compound; space group; system; lab value; method; remark; result
monoclinic AuAgCl₄; C2/c; -2% isotropic strain within the (001) plane; -; SOGGA11-X; -; computed direct gap E_g,dir 3.763 eV
trigonal Sn₇Ge₃PbSi; P3m1; -; -; LDA; -; "density of electronic states g(E) within roughly 0.4 eV on either side of the Fermi level 0.093 states/eV per atom; mixing energy relative to Sn₇Ge₃Si₂ and Sn₇Ge₃Pb₂ in the P3m1 structure 5.942 meV per atom"
BiAgCs₂Cl₆ double perovskite; Fm3̄m; -1.6% isotropic strain within the (001) plane; -; r2SCAN; -; computed direct gap E_g,dir 3.119 eV
tetragonal ordered In₀.₅Ga₀.₅As₀.₅Sb₀.₅; P4̄m2; -; -; r2SCAN; -; E_f -0.28 eV per atom
tetragonal ordered PbSe₀.₅S₀.₅; P4/mmm; -; -; PBEsol; -; volume 27.2 A^3/atom
tetragonal Sr₂Ba₂P₂O; I4/mmm; +2% isotropic strain within the (001) plane; -; PBEsol+D3(BJ); -; volume 27.4 A^3/atom
hexagonal BiBaLi; P6̄m2; -; -; PBEsol; doubtful; lattice thermal conductivity in the c direction at 300 K 2.336 W/(m·K)
tetragonal MoYGe; P4/nmm; -; -; HISS; "doubtful; without LO-TO splitting"; ω_max(Γ) 271 1/cm
tetragonal AuPd₂Zr; I4/mmm; -; -; OFR2; -; volume 16.4 A^3/atom
tetragonal GaTlCu₂S₄; I4̄; -; -; HSE06; -; E_f -0.50 eV per atom
monoclinic ordered Hg₀.₅Cd₀.₅Se₀.₇₅Te₀.₂₅; Pm; -; -; PBEsol; -; lowest Γ-point phonon frequency excluding acoustic modes (imaginary reported as negative) 20.73 1/cm
monoclinic ordered CuGaS₀.₅Se₁.₅; C2; -; -; PBEsol; -; "hole eff. mass (directional harmonic avg.) 0.143 m_e; modulus of rigidity (Hill average) 32.54 GPa; VRH-averaged elastic modulus E 85.24 GPa; Poisson's ratio (Voigt–Reuss–Hill average) 0.310; longitudinal wave velocity of the polycrystalline aggregate 4.681 km s⁻¹"
rhombohedral AlGa₂B₂Sb₅; R3m; -; -; PET-OMat-S (machine-learned potential); -; volume 25.1 A^3/atom
cubic BAs; -; +1.6% strain along [110], no Poisson relaxation; unstrained BAs (zinc blende, F-43m): highest zone-centre phonon = 698 cm⁻¹ (single crystal, 294 K, Raman spectroscopy); GFN1-xTB (tight binding); without LO-TO splitting; ω_max(Γ) 696 1/cm
rhombohedral ordered In₀.₂Ga₀.₆Al₀.₂Sb; R3m; +2% biaxial strain in (0001), no Poisson relaxation; -; PBEsol; -; computed E_gap 0.00 eV
orthorhombic In₃B₂P₃As₂; Imm2; -; -; r2SCANh; -; volume 20.2 A^3/atom
triclinic ordered NaAuBaTe₁.₅Se₀.₅; P1; -; -; r2SCAN; -; volume 34.5 A^3/atom
lithium niobate-type ZnGeO₃; -; -; -; SevenNet-l3i5 (machine-learned potential); -; E_f -1.48 eV per atom
orthorhombic AuNaRbAs; Ama2; -; -; r2SCAN; -; "mass density 5.513 g/cm^3; average nearest-neighbor distance ⟨d_NN⟩ 2.871 Å; a-axis lattice constant 6.303 Å; b 7.479 Å; lattice parameter c 9.720 Å; ⟨d⟩ from the As site to its 2 NNs 2.496 Å"
orthorhombic TiCs₂Se₃; Cmcm; -; -; SCAN; doubtful: it includes the strain energy of another functional's geometry; E_f -1.48 eV per atom
monoclinic Cu₂Te; C2/m; -; -; rev-vdW-DF2; -; density of electronic states g(E) within roughly 0.2 eV on either side of the Fermi level 0.255 states/eV per atom
trigonal Ga₂CuPd₂Y; P3̄m1; -; -; PET-OMat-S (machine-learned potential); -; bulk modulus B_0 99 GPa
rock-salt CdSe; -; -1% isotropic strain within the (001) plane; unstrained CdSe (wurtzite, P63mc): band gap = 1.75 eV (298 K); HSE06; doubtful; computed E_gap 0.47 eV
rhombohedral Be₄HgSSe₄; R3m; -; -; SOGGA; -; hole eff. mass (directional harmonic avg.) 0.414 m_e
hexagonal SnHfScN; P6̄m2; -; -; HSE06; doubtful: it includes the strain energy of another functional's geometry; E_f -1.24 eV per atom
trigonal Sr₂NH; P3̄m1; -; -; PBEsol; -; volume 19.0 A^3/atom
trigonal ordered ZrS₀.₇₅Se₀.₂₅Te; P3m1; cell parameters taken from Sn₄S₃SeTe₄; -; HSEsol+SOC; doubtful: the gap is so narrow that the bands may be crossed or inverted; computed direct gap E_g,dir 0.509 eV
CuGa3Sb2Te2; P-4m2; -; -; HSE06; -; computed E_gap 0.60 eV
Ta2GeSi3; C2; -; -; PBEsol; -; "lowest Γ-point phonon frequency excluding acoustic modes (imaginary reported as negative) 129.8 1/cm; electron-phonon coupling parameter 0.414; average distance an electron travels between collisions at 300 K 7.291 nm"
rhombohedral TlLiKSb; R3m; -; -; r2SCAN-L; -; volume 32.4 A^3/atom
tetragonal ordered MgS₀.₂₅Se₀.₅Te₀.₂₅; P4̄m2; +1.6% [110] uniaxial strain; -; PBEsol; -; static ε_r 7.5
orthorhombic CsHSe; Ama2; -; -; r2SCAN; -; bulk modulus B_0 10 GPa